Computed values

Calculations on Y3InN4 (C2/m) (C2/m order with 42% unlike pairs) with r²SCAN yield a calculated VBM–CBM gap of 1.46 eV.

With HSE06@PBE, we obtain for ordered SnPbS0.5Se1.5 (Pm) a calculated VBM–CBM gap of 1.09 eV.

In experiments on NiPS3 (monoclinic layered, C2/m), a = 5.811, b = 10.089, c = 6.628 Å (on the paper's own axes). With rVV10, we obtain for NiPS3 (C2/m) (+0.75% biaxial strain in the (001) plane) a length of lattice vector a of 5.917 Å, a cell length b of 10.25 Å, a c of 6.606 Å, a mass density of 3.227 g/cc, a mean nearest-neighbour distance of 2.151 Å and a minimum distance from Ni to its nearest neighbors of 2.475 Å.

With PBE, we obtain for SrZrPt2Bi2 (R3m) (+1.5% biaxial strain in the (0001) plane) a density of electronic states g(E) within roughly 0.2 eV on either side of the Fermi level of 0.142 states/eV per atom, a strain energy per atom of 4.247 meV/atom and a mean biaxial stress (tension positive) of 1.870 GPa.